Calculated properties

At the SevenNet-l3i5 (machine-learned potential) level, YAl3O6 in #12 shows a heat of formation of -3.05 eV atom⁻¹.

According to GGA-PBEsol, spinel ZnIn2O4 has a lowest zone-centre optic mode frequency (negative when imaginary) of 75.94 cm^-1 and a birefringence n_∥ − n_⊥ relative to the optic axis of 0.000.

According to LDA+SOC, a two-dimensional crystal of GeSc2SeTe3 (remark: doubtful) has an electron work function of 4.93 eV.

According to HSE06@PBE, CuPt-ordered InAlP2 in #160 (-1.2% biaxial strain parallel to (0001)) has a calculated minimum direct band gap of 2.409 eV. Experiment gives Al0.5In0.5P (alloy, F-43m) a smallest direct gap of 2.69 eV (film, 5 K).

According to SCAN, In2GaAlO6 in #8 has a calculated minimum direct band gap of 2.224 eV.

At the GGA-PBE level, La2HfN2S2 in #187 (remark: doubtful: the gap is so narrow that the bands may be inverted) shows a conduction-band effective mass of 0.19 m_0.

At the MACE-MPA-0 (machine-learned potential) level, Hf4Ga3Al in #47 shows a lowest zone-centre optic mode frequency (negative when imaginary) of 23.06 cm^-1.

At the PET-MAD-S 1.6 (machine-learned potential) level, a sheet of TaSe2 shows a lowest zone-centre optic mode frequency (negative when imaginary) of 140.9 cm^-1.

At the GFN1-xTB (tight binding) level, Ga3AlAs4 in P3m1 (+1.5% uniaxial strain along [0001], other dimensions held) (remark: without LO-TO splitting) shows a maximum zone-center phonon frequency (no LO-TO splitting) of 317 cm^-1.

According to GGA-PBEsol, Fe2CoNi in #187 has a D(E) averaged from about 0.2 eV below to about 0.2 eV above E_F of 1.438 states/eV per atom, a mean carrier speed at the Fermi energy of 2.177 10⁵ m/s, a near-E_F spin polarization of -6.04 % and a maximum atom-resolved spin moment of 2.039 μB.

At the GLLB-SC level, CuPt-ordered InGaP2 (-1.5% biaxial strain parallel to (0001)) shows a calculated bandgap of 1.59 eV. Experimentally, unstrained Ga0.5In0.5P (CuPt-ordered, R3m) has a band gap of 1.85 eV (298 K, ordered alloy, smallest gap observed).

At the GGA-PBE level, Ta2NbN3 in #187 shows a heat of formation of -0.97 eV atom⁻¹.

According to GGA-PBE, PbSi2N4 in #122 (at the lattice parameters of GeSi2N4) (remark: without LO-TO splitting) has a maximum zone-center phonon frequency (no LO-TO splitting) of 991 cm^-1.

According to GGA-PBE, TiZrSi2O8 in I-4m2 (remark: doubtful: it includes the strain energy of another functional's geometry) has a heat of formation of -2.88 eV atom⁻¹.

According to PET-OMat-S (machine-learned potential), TaAl2 in #180 has a volume of 16.8 Å^3/atom.

At the PET-OMat-S (machine-learned potential) level, Ta2AsP in #44 (+0.5% biaxial strain parallel to (001)) shows a total energy per atom referenced to zero strain of 0.952 meV per atom and a mean biaxial stress (tension positive) of 1.765 GPa.